Simulation summary

CoPdNi2 in R3m, +1.2% biaxial strain in the (0001) plane | PET-OMat-S (machine-learned potential) | total energy per atom referenced to zero strain: 3.939 meV/atom | average in-plane stress (tensile positive): 4.249 GPa
WCuIrRh in F222 | DFT-r2SCAN | a-axis length: 5.519 Å | unit-cell parameter b: 5.521 Å | c-axis lattice parameter: 7.247 Å | calculated density: 16.32 g/cm³ | mean nearest-neighbor separation: 2.663 Å | average distance from Cu to its 12 nearest neighbors: 2.695 Å
CuSeO<sub>3</sub> in P-1, at 8 gigapascals | r²SCAN+D3(BJ) (remark: not the ground state) | magnetization M: 0.20 Bohr magnetons per atom; vs lab value: CuSeO3 (Pnma) at ambient pressure: saturation moment per atom 0.16 μB (powder, SQUID magnetometry in 1 T)
MgTl<sub>2</sub>SnS<sub>4</sub> in I-42m | DFT-PBEsol | heat of formation: -0.65 eV/atom
α-MoB2 in P6/mmm | optB88-vdW | calculated bandgap: 0.00 eV; vs lab value: band gap 0 eV (hexagonal, metallic, no gap)
Cd<sub>2</sub>N<sub>2</sub>SeS<sub>5</sub> in P1 | rVV10 | cell volume per atom: 19.5 Å³ per atom
CuGaW<sub>2</sub>O<sub>6</sub> in R3, +1.6% (0001) biaxial strain | rev-vdW-DF2 | DOS within ~0.2 eV of E<sub>F</sub>: 0.555 states/eV per atom
Ni<sub>2</sub>AgIn<sub>3</sub> in Cmmm | PBEsol+DMFT | maximum PM-phase persistent d-shell moment: 0.064 μ_B | largest instantaneous d-shell moment m<sub>inst</sub>: 0.960 μ_B | mass enhancement m*/m: 1.215
Sr<sub>2</sub>CoZnO<sub>2</sub>Se<sub>2</sub> in P3m1, -1.5% strain along [11-20], no Poisson relaxation | DFT-PBEsol (remark: not the ground state) | softest optical mode frequency at q = 0 (negative if unstable): 58.99 cm^-1
ZnAlSbTe in R3m, -2% strain applied along the [1-100] axis | DFT-PBEsol | softest optical mode frequency at q = 0 (negative if unstable): 42.75 cm^-1
Na<sub>3</sub>WO<sub>3</sub>F<sub>3</sub> in R3, +2.4% strain applied along the [0001] axis | r²SCAN+D3(BJ)-ATM (remark: without LO-TO splitting) | highest-frequency Γ mode without LO–TO splitting: 937 cm^-1
RbMgBiBr6 in P312, on the lattice of CsMgBiBr6 | DFT (LDA) (remark: without LO-TO splitting) | highest-frequency Γ mode without LO–TO splitting: 244 cm^-1